CsGeI3 [R3m, #160] by r²SCAN => direction-averaged hole mass m_h (harmonic mean) 0.155 m_e
Ta3Nb2VN6 [Pm, #6], -3% (100) biaxial strain by PET-OMat-S (machine-learned potential) => mean atomic volume 10.2 Å3/atom
ZrNb3C2N2 [P-3m1, #164], P-3m1 site ordering, fraction of unlike pairs = 12% by SevenNet-l3i5 (machine-learned potential) => formation enthalpy -0.89 eV per atom
HfBiCl, sheet, +2% biaxial strain in its plane by PET-OMat-S (machine-learned potential) (remark: without LO-TO splitting) => highest-frequency Γ mode without LO–TO splitting 263 cm^-1
ordered PtSb0.5As0.5 [P-6m2, #187], +2% biaxial (0001) strain at constant perpendicular cell length by GGA-PBE (remark: doubtful: the average over energy may be far from the value at the Fermi level itself, and can even change the other way) => D(E) averaged from about 0.2 eV below to about 0.2 eV above E_F 0.483 states/eV per atom
SrBiO3 [P21/c] by PET-OMAD-S (machine-learned potential) => mean atomic volume 15.3 Å3/atom; vs experimental value: volume 15.38 Å³/atom (diffraction)
monoclinic Nb6C5, +2.4% uniaxial deformation along [100], cell otherwise fixed by GGA-PBE => average nearest-neighbour interatomic distance 2.150 Å, shortest bond length from C to its first coordination sphere 2.124 Å, first-shell C bond distance (max.) 2.320 Å
InS [P-6m2, #187], +1.5% (0001) biaxial strain by PBE+D3(BJ) => calculated E_gap 0.48 eV; vs experimental value: unstrained InS (orthorhombic, Pnnm): band gap 2.07 eV (4.2 K)
Gd6Ni16Ge7 [Fm-3m, #225] by PBE+U => mean atomic volume 15.0 Å3/atom
ordered Si0.5Ge0.5 [Pmna, #53], under +1.5% shear between [100] and [010] by B3PW91 => calculated direct band gap 1.607 eV
GeSi3O8 [C2] by GGA-PBE => electron effective mass 0.62 m_e
SnMoS4 [P-6m2, #187], -2% (0001) biaxial strain by PBE+D3(BJ) => a-axis lattice constant 3.300 Å, c 11.96 Å, volumetric mass density 5.047 g/cc, average nearest-neighbour interatomic distance 2.480 Å, shortest bond length from Mo to its first coordination sphere 2.436 Å, first-shell Mo bond distance (max.) 2.436 Å
Li2CuW2O8 [P-1], +3% uniaxial strain along [100] by PBE+U => magnetic moment per atom 0.08 μB/atom
Hf2Ti2C3N [R3m, #160], 12 GPa by GGA-PBE => a-axis lattice constant 3.130 Å, c 30.42 Å, volumetric mass density 9.707 g/cc, average nearest-neighbour interatomic distance 2.183 Å, shortest bond length from N to its first coordination sphere 2.208 Å, first-shell N bond distance (max.) 2.235 Å
Y3ScO6 [R3, #146] by HSE => calculated E_gap 6.25 eV
CsMn2F7 [Cmmm] by r²SCAN => magnetic moment per atom 0.00 μB/atom
Mn2BiI [P3m1] by GGA-PBE => volumetric mass density 6.939 g/cc, a-axis lattice constant 4.278 Å, c 6.731 Å, average I-site bond length (6 nearest neighbors) 3.159 Å
CSi2O6 [C222, #21], 12 GPa by GGA-PBE => calculated direct band gap 6.168 eV
ScIn2GaN4 [P3m1, #156] by GGA-PBEsol => calculated direct band gap 0.638 eV
ordered Ta0.5Nb0.5P [Pmm2, #25] by r²SCAN => formation enthalpy -1.05 eV per atom
CdSn3O4 [P4mm] by optB88-vdW => formation enthalpy -1.30 eV per atom
Si4CSn3 [Pm], +2% uniaxial strain along [010] by PET-MAD-S 1.6 (machine-learned potential) => strain-induced change in total energy 2.273 meV atom⁻¹, uniaxial tensile stress (negative in compression) 1.644 GPa
brownmillerite Sr2MnGaO5 by r²SCAN => magnetic moment per atom 0.44 μB/atom
cubic perovskite PbHfO3, initial space group: Pm-3m by GGA-PBEsol => calculated E_gap 2.29 eV; vs experimental value: PbHfO3 (perovskite, Pbam): band gap 3.4 eV (optical measurement)
Au2HgSn [P-6m2, #187] by MACE-MPA-0 (machine-learned potential) => elastic constant C44 14.81 GPa
ordered Sn0.25Si0.75 [P3, #143] by LDA (remark: doubtful: the gap is so narrow that the bands may be inverted) => electron effective mass 0.28 m_e
ordered Zr0.5Ti4.5Ge3 [Amm2, #38], -0.8% (010) biaxial strain by PET-OMat-S (machine-learned potential) => strain-induced change in total energy 1.522 meV atom⁻¹, average in-plane stress (σ_xx + σ_yy)/2 (tensile > 0) -1.887 GPa
HfWO4 [Cmmm, #65], -2% axial strain in the [001] direction by GGA-PBE => mean atomic volume 12.1 Å3/atom
In2Ga2P3As [R3m], -3% uniaxial strain along [0001] by r²SCAN => mean atomic volume 23.2 Å3/atom
CdZn3S4 [P3m1] by GGA-PBEsol => electron effective mass 0.16 m_e
Li2FeTe2 [P-4m2, #115], +1% (001) biaxial strain by LDA (remark: not the ground state) => D(E) averaged from about 0.2 eV below to about 0.2 eV above E_F 0.981 states/eV per atom, spin polarisation near the Fermi level -98.77 %, maximum atom-resolved spin moment 3.165 μB
19H-SiC, +1.5% (0001) biaxial strain by r²SCAN => strain-induced change in total energy 8.674 meV atom⁻¹, average in-plane stress (σ_xx + σ_yy)/2 (tensile > 0) 8.813 GPa